Q: What does r2SCAN+D3(BJ) give for Be4Se3S in Amm2?
A: The calculated direct band gap is 3.713 eV.

Task: estimate the DD-PBE0 result for KNO2 in Cm.
Answer: calculated direct band gap 7.900 eV

Task: estimate the r2SCAN0 result for Hf3SSe5 in P3m1.
Answer: calculated direct band gap 2.989 eV

Task: estimate the r2SCAN result for AlBN2 in P3m1 (at p = 2.5 GPa).
Answer: calculated direct band gap 5.771 eV

Q: What does HSE06 give for ScSeF in P6_3/mmc (at the lattice parameters of YSeF)?
A: The calculated direct band gap is 2.171 eV.

Experiment gives unstrained AgAlS2 (chalcopyrite, I-42d) a band gap of 3.13 eV.
Task: estimate the PBEsol result for AgAlS2 in C2 (on the lattice of AuAlS2).
Answer: calculated direct band gap 1.472 eV

Task: estimate the r2SCAN result for Pb4SSe2Te in R3m (biaxial ε∥ = +3%, (11-20) plane).
Answer: calculated direct band gap 1.054 eV

Q: What does DD-r2SCANH+SOC give for InLiCs2Cl6 in P-3m1 (+1.5% strain along [1-100], no Poisson relaxation)?
A: The calculated direct band gap is 7.190 eV.

Q: What does PBEsol give for Al2GaSb3 in I-4m2 (at p = 1.5 GPa)?
A: The calculated direct band gap is 0.751 eV.

Q: What does MGGAC give for Sr4SSe3 in P4/mmm?
A: The calculated direct band gap is 3.111 eV.

Q: What does HSE06 give for Bi4Sr4Rb3K in I4mm (under biaxial strain of +3.6% in the (001) plane, other dimensions fixed)?
A: The calculated direct band gap is 1.146 eV, the strain energy per atom is 11.32 meV atom⁻¹ and the average in-plane stress (tensile positive) is 0.976 GPa.

When BaSi2 (Pnma) is measured, the smallest direct gap is 1.39 eV (film, 500 nm, 295 K, direct absorption edge from photocurrent spectrum).
Q: What does HSE06 give for orthorhombic BaSi2 in Pnma (-1% [010] uniaxial strain)?
A: The calculated direct band gap is 1.510 eV.

Task: estimate the HSE06 result for SnMgAsSb in R3m.
Answer: calculated direct band gap 0.622 eV and hole effective mass (harmonic mean over directions) 0.148 m₀

Task: estimate the GW (G0W0@r2SCAN) result for LaSCl in Pnma.
Answer: calculated direct band gap 3.229 eV

Task: estimate the PBEsol result for SiGe3 in R3m (biaxial ε∥ = -3%, (0001) plane) (remark: doubtful: the gap is so narrow that the bands may be crossed or inverted).
Answer: calculated direct band gap 0.697 eV

Q: What does r2SCAN+D4 give for Ca2MgO3 in P-3m1?
A: The calculated direct band gap is 5.234 eV.